DFT results

Ta substituting for Ti in anatase TiO2 in I41/amd (1 in 10) was studied in revPBE (remark: doubtful: it includes the strain energy of another functional's geometry), where its energy of substitution equals 0.68 eV.

Within PW91, a neutral N vacancy (VN) (site 2 of 4) in ZnIn₆GeN₈ in P3m1 (simulation box of 32 atoms) is found to have a computed maximum gap around the Fermi energy of 0.232 eV and a computed energy gap between occupied and unoccupied states of 0.000 eV.

The (11-20) surface of Sn2Si3C2Ge3 in R3m (5.6 Å film) was studied in r2SCAN, where its mean NN distance equals 2.141 Å, its geometric slab thickness excluding atomic radii equals 4.951 Å and its shortest interatomic distance d_min equals 1.577 Å.

Within PBEsol, HfNb₂MnP₂ (hafnium niobium manganese phosphide) in Pmn2₁ is found to have a N(E) within ~0.4 eV of EF of 0.601 states/eV per atom, a spin polarisation in the vicinity of the Fermi level of 1.71 % and a highest spin moment of any atom of 1.882 μ_B.

ordered BiSbS₁.₅Te₁.₅ in Cm was studied in HSE06@PBE, where its computed band gap equals 0.54 eV.

A neutral Ge vacancy (VGe) (next to 4 Si) in ordered Si₀.₅Ge₀.₅ in I-4m2 (simulation box of 30 atoms) was studied in PBE, where its average displacement of first-nearest-neighbor atoms away from the defect site equals -0.203 Å and its maximum displacement of a host atom from its unrelaxed position equals 0.245 Å.

The (11-20) face of ordered PbS₀.₆Se₀.₂Te₀.₂ in R3m (t_film = 4.3 Å) was studied in PBEsol, where its valence band maximum below the vacuum level equals 4.78 eV.

ZrSiC₂ in P3m1 was studied in HSE06@PBE, where its computed band gap equals 1.91 eV.

Within PBEsol, ordered Ga₀.₂₅Al₀.₇₅ in Cmmm is found to have a V/N of 16.4 A^3/atom.

Within HSE06@PBE, ordered Ga₀.₅Al₀.₅As in Cm is found to have a computed band gap of 1.65 eV.

Within r2SCAN, 1T-TaSe₂ is found to have a N(E) within ~0.4 eV of EF of 0.447 states/eV per atom.

AlVN₂H in P-6m2 (with +2% equibiaxial strain parallel to (0001) in the ordered crystal's frame) was studied in PBEsol, where its lattice parameter a equals 2.967 Å and its c-axis lattice parameter equals 5.984 Å.

Ga2AlPAs2 in Cm was studied in SCAN (remark: doubtful), where its me* equals 0.10 m_e.

NiAs-type ZrTe in P63/mmc was studied in PBEsol, where its V/N equals 23.2 A^3/atom. In the lab, it shows a volume of 22.49 Å³/atom (diffraction).

Within PBE, a Ti dopant on a Ta site (TiTa) (site 3 of 4) in ordered Ta₀.₅Nb₀.₅Sb in P1 (Ti doping level: 25%) is found to have a computed energy gap between occupied and unoccupied states of 0.000 eV.

A Sb dopant on a S site (SbS) (next to 2 Nb and 1 W) in NbWS₂Se₂ in Cm (substitution level 1/12) was studied in PET-OMat-S (machine-learned potential) (remark: doubtful: it includes the strain energy of another functional's geometry), where its energy of substitution equals 2.45 eV.

Within PBE, Ti₄CS in I-4m2 is found to have a formation energy of -0.66 eV/atom.

Within PBE, Cs₃TlPb₄Br₁₂ (cesium thallium lead bromide) in Pm is found to have a me* of 0.64 m_e.

O substituting for C (next to 6 Zr) in Zr3TaAl2C2 in P3m1 (1 in 8) was studied in PBE, where its N(E) within ~0.4 eV of EF equals 0.355 states/eV per atom.

Bi substituting for Te (10-fold site) in K5Te3 in P-1 (1 in 12) was studied in PBEsol (remark: doubtful: it includes the strain energy of another functional's geometry), where its energy of substitution equals 2.08 eV.

A Li dopant on a Ni site (LiNi) (site 2 of 5) in IrPd₂Ni₅Si₈ (iridium palladium nickel silicide) in Pm (Li doping level: 10%) was studied in PBEsol, where its N(E) within ~0.4 eV of EF equals 0.319 states/eV per atom.

Within LDA, MoN (molybdenum nitride) in P3m1 is found to have a N(E) within ~0.4 eV of EF of 0.557 states/eV per atom.

Within PET-OMAD-S (machine-learned potential), the (001) face of RuS₂ (ruthenium sulfide) in Pnnm (t_film = 9.0 Å) is found to have a surface formation energy of 1.60 J/m².

A (100)-oriented slab of Co-Cu compound CoCu₄ (approximately 7 Å thick, {211} in cubic notation, with ruthenium replacing the outermost copper) was studied in PBEsol, where its magnetization M equals 0.37 μB/atom.